Computed values

Sr3BiP (#221); r2SCAN+rVV10; V/N: 37.6 Å³/atom
Cs3Ag2NiCl9 (#164); r2SCAN+U+rVV10; V/N: 25.6 Å³/atom
Ni5P2 (#72); r2SCAN; V/N: 10.6 Å³/atom
Sc2Co3Ge (#194); r2SCAN; V/N: 14.4 Å³/atom
ZrCd (P4/nmm); r2SCAN; V/N: 21.8 Å³/atom
Cu3(CO3)2(OH)2 (P21/c); r2SCAN+U; V/N: 10.1 Å³/atom; vs expt.: volume = 10.11 Å³/atom (diffraction)
Cs4Ce3ThTe8 (#166); r2SCAN+rVV10; V/N: 41.8 Å³/atom
Ba2Bi (#139); r2SCAN+rVV10; V/N: 44.3 Å³/atom
MgZrPdCu (#216); r2SCAN; V/N: 16.8 Å³/atom
RbSrNpCl6 (#163); r2SCAN+U; V/N: 36.5 Å³/atom
Ca4SiBi (#15); r2SCAN; V/N: 32.0 Å³/atom
Mg2MnPd9 (P4/mmm); r2SCAN; V/N: 15.1 Å³/atom
HfNbMn (#107); r2SCAN; V/N: 16.5 Å³/atom
C12H8N4S4Zn (#15); r2SCAN+rVV10; V/N: 13.6 Å³/atom
La2Ni4SnSb3 (#115); r2SCAN; V/N: 20.1 Å³/atom
SrAl2GeO6 (#15); r2SCAN; V/N: 13.9 Å³/atom
Co2NiIr2 (#2); r2SCAN; V/N: 12.3 Å³/atom
GdNi2Ga3 (#191); r2SCAN; V/N: 15.5 Å³/atom
YFe2CP (#63); r2SCAN; V/N: 13.3 Å³/atom
Pd8Ga2As (#12); r2SCAN; V/N: 15.2 Å³/atom
Pd6Cu5Si (#65); r2SCAN; V/N: 13.2 Å³/atom
Li3VSe2S2 (Cmm2); r2SCAN+rVV10; V/N: 26.6 Å³/atom
SrCe(PO4)2 (#12); r2SCAN; V/N: 14.6 Å³/atom
SOBr2 (#29); r2SCAN+rVV10; V/N: 25.9 Å³/atom